r2SCAN+SOC gives Nb1 Pt2 (No. 71) a density of electronic states g(E) within roughly 0.4 eV on either side of the Fermi level of 0.545 states/eV per atom.

HSE06 predicts that the (010) surface of YHfNi2Al4 (Amm2) (8.1 Å film) has a density of electronic states g(E) within roughly 0.2 eV on either side of the Fermi level of 0.403 states/eV per atom.

HSE06 predicts that the neutral Sn vacancy (next to 3 Pd and 6 Pt) in Pd1 Pt1 Sn1 (No. 157) (periodic cell with 27 atoms) has a density of electronic states g(E) within roughly 0.4 eV on either side of the Fermi level of 0.307 states/eV per atom.

HSE06 predicts that the (100) surface of Ge1 Ru2 Si1 Y1 (No. 107) (4.2 Å thick film) has a WF of 4.4 eV.

HSE06 predicts that the (100) surface of Au2 Ba1 Bi1 Sb1 (No. 129) (9.9 Å thick film) (remark: doubtful: it includes the strain energy of another functional's geometry) has a surface energy σ of 0.5 J/m².

r²SCAN predicts that a neutral La vacancy (14-fold site) in Mg5La6Ag (Cmmm) (36-atom cell) has a mean outward relaxation of the nearest neighbours around the defect of -0.034 Å and a displacement d$_{max}$ of the most displaced host atom of 1.008 Å.

PBEsol gives Ag1 In1 La1 Sr1 (No. 216) a second-order elastic constant C$_{44}$ of 27.22 GPa, a Poisson's ratio from the Hill-averaged bulk and shear moduli of 0.323, a speed of sound (longitudinal, polycrystalline) of 3.259 km s⁻¹, an aggregate shear-wave velocity V$_S$ of 1.668 km s⁻¹ and an elastic Debye temperature θ$_D$ of 181.0 K.

TM predicts that the (100) surface of Au2 Ba1 Ga1 Ge1 (No. 129) (9.2 Å thick film) has a density of electronic states g(E) within roughly 0.2 eV on either side of the Fermi level of 0.556 states/eV per atom.

HSE06 predicts that the neutral H vacancy in Br1 H1 Na2 O1 (No. 11) (30-atom cell, μ$_i$ = μ$_i$(pure element)) (remark: doubtful: it includes the strain energy of another functional's geometry) has a formation enthalpy of 2.9 eV.

MACE-MPA-0 (machine-learned potential) predicts that a neutral P self-interstitial in Al5 Ga3 P8 (No. 38) (32-atom cell, μ$_i$ = μ$_i$(pure element)) has a formation enthalpy of 2.8 eV.

rVV10 gives a sheet of SnGeSe2 (P21/m) (2 layers) an E$_{vac}$ − E$_{CBM}$ of 3.7 eV.

PBEsol predicts that the (001) surface of Sc3Au2Ga4 (C2/m) (21.9 Å film) has a surface energy σ of 1.2 J/m².

r²SCAN predicts that Bi3 S4 Sb1 Sc8 (No. 42) has an average nearest-neighbor distance around Bi (CN = 6) of 2.961 Å.

PET-OMat-S (machine-learned potential) gives Ge3 Nb1 Si1 Ti1 (No. 5) (remark: without LO-TO splitting) a highest-frequency Γ mode without LO–TO splitting of 334 cm-1.

r²SCAN gives the (11-20) surface of P1 Te1 Y2 (No. 166) (8.1 Å thick film) a mean nearest-neighbour distance of 2.818 Å, a distance between the top and bottom atomic planes of the slab of 6.655 Å and a shortest interatomic distance d$_{min}$ of 2.697 Å.

LDA predicts that Sr3TaNbO8 (R3m) (remark: doubtful: the cell and its end members may not have kept one structure) has an energy of mixing ΔE$_{mix}$ (reference states: Sr$_3$Ta$_2$O$_8$ and Sr$_3$Nb$_2$O$_8$, both in space group R-3m) of 0.146 meV atom⁻¹.

HSE06 predicts that a Rb-on-Ba substitution in rhombohedral Ba$_2$BiTaO$_6$ (substituted fraction x = 1/6) (remark: doubtful) has a total spin moment m$_s$ of the cell of 1 μ_B.

r²SCAN predicts that In6 O8 Ta1 V1 (No. 25) has a formation energy of -1.7 eV/atom.

Experimentally, Hf1 Ni1 (Cmcm) has a formation enthalpy of -96.6 kJ/mol (298 K, direct synthesis calorimetry). OFR2 gives Hf1 Ni1 (No. 157) (remark: doubtful: it includes the strain energy of another functional's geometry) a formation energy of -0.4 eV/atom.

OFR2 gives the neutral Sb vacancy (8-fold site) in Hf2 Sb3 Sn1 (No. 115) (24-atom cell, μ$_i$ = μ$_i$(pure element)) (remark: doubtful: it includes the strain energy of another functional's geometry) a formation enthalpy of 0.8 eV.

optPBE-vdW predicts that Mo2 Nb1 (No. 139) has a formation energy of -0.1 eV/atom.

PBEsol predicts that Cu substituting for Pt (site 1 of 2) in Ba6Pt2PdAu (R3) (1 in 6) has a density of electronic states g(E) within roughly 0.4 eV on either side of the Fermi level of 0.602 states/eV per atom.

r²SCAN gives a neutral Sn vacancy (site 1 of 6) in Sn6Ge9Si (Cm) (32-atom cell, from the pure elements) (remark: doubtful: a label or description may not fit the structure that was computed) a formation enthalpy of 1.3 eV.

vdW-DF3-opt1 gives an As-on-Se substitution in a sheet of hafnium(IV) selenide (substituted fraction x = 1/32) (remark: doubtful) a WF of 5.9 eV.